| compound | space group | case | functional | remark | result | experiment |
|---|---|---|---|---|---|---|
| HfSe4V | Cmmm | - | DFT-PBEsol | - | D_calc 6.614 g/cm³; average nearest-neighbour interatomic distance 2.498 Å; lattice constant a 8.650 Å; b lattice parameter 8.769 Å; cell length c 3.610 Å; mean bond length between the V site and its 6 nearest neighbours 2.475 Å | - |
| SnGeC14 | P-42m | - | DFT-PBE | - | D_calc 4.866 g/cm³; average nearest-neighbour interatomic distance 1.684 Å; lattice constant a 3.941 Å; cell length c 7.900 Å; mean bond length between the C site and its 4 nearest neighbours 1.690 Å | - |
| body-centered cubic Ta | - | - | DFT (LDA) | - | D_calc 17.36 g/cm³; average nearest-neighbour interatomic distance 2.822 Å; lattice constant a 3.259 Å; mean bond length between the Ta site and its 8 nearest neighbours 2.822 Å | density = 16.67 g/cm³ (polycrystal, machined from rod), a = 3.3 Å (bcc, bulk) |
| Al2BaO6Zr | P4/mmm | - | DFT-PBE | - | D_calc 5.824 g/cm³; average nearest-neighbour interatomic distance 2.018 Å; lattice constant a 3.783 Å; cell length c 7.543 Å; mean bond length between the Zr site and its 12 nearest neighbours 2.542 Å | - |
| isoferroplatinum (FePt3) | - | - | DFT-PBEsol | not the ground state | D_calc 18.57 g/cm³; average nearest-neighbour interatomic distance 2.727 Å; lattice constant a 3.856 Å; mean bond length between the Fe site and its 12 nearest neighbours 2.727 Å | density = 18.42 g/cm³ (isoferroplatinum, calculated from X-ray cell), a = 3.864 Å (diffraction) |
| Ca2HfO6Sn | I4/m | - | DFT-PBE | - | D_calc 6.008 g/cm³; average nearest-neighbour interatomic distance 2.148 Å; lattice constant a 5.656 Å; cell length c 8.180 Å; mean bond length between the Ca site and its 8 nearest neighbours 2.661 Å | - |
| O3PbZr | P4mm | - | DFT-PBE | - | D_calc 7.683 g/cm³; average nearest-neighbour interatomic distance 2.147 Å; lattice constant a 4.161 Å; cell length c 4.323 Å; minimum nearest-neighbour distance for Pb 2.573 Å | O3PbZr (Pbam): density = 8.3 g/cm³ |
| AlLa2O6Ru | P4/mmm | under 12 GPa pressure | DFT-PBEsol | - | D_calc 7.677 g/cm³; average nearest-neighbour interatomic distance 2.022 Å; average La-site bond length (first coordination sphere) 2.660 Å | - |
| MgSn3O4 | Pm | at 2 GPa | DFT-PBE | - | D_calc 4.963 g/cm³; average nearest-neighbour interatomic distance 2.053 Å; mean bond length between the Sn site and its 4 nearest neighbours 2.400 Å | - |
| Si-II | - | - | DFT-PBE | - | D_calc 3.025 g/cm³; average nearest-neighbour interatomic distance 2.493 Å; lattice constant a 4.803 Å; cell length c 2.673 Å; minimum nearest-neighbour distance for Si 2.493 Å | Si (phase not stated): density = 2.33 g/cm³ (p+ diffused layer) |
| Hf5NSi4 | R-3m | - | DFT (r2SCAN) | - | D_calc 9.769 g/cm³; average nearest-neighbour interatomic distance 2.562 Å; lattice constant a 3.592 Å; cell length c 46.50 Å; mean bond length between the Si site and its 6 nearest neighbours 2.644 Å | - |
| CaCdCo4O8 | F-43m | - | DFT-PBE | - | D_calc 5.633 g/cm³; average nearest-neighbour interatomic distance 1.977 Å; lattice constant a 8.475 Å; mean bond length between the Ca site and its 4 nearest neighbours 2.163 Å | - |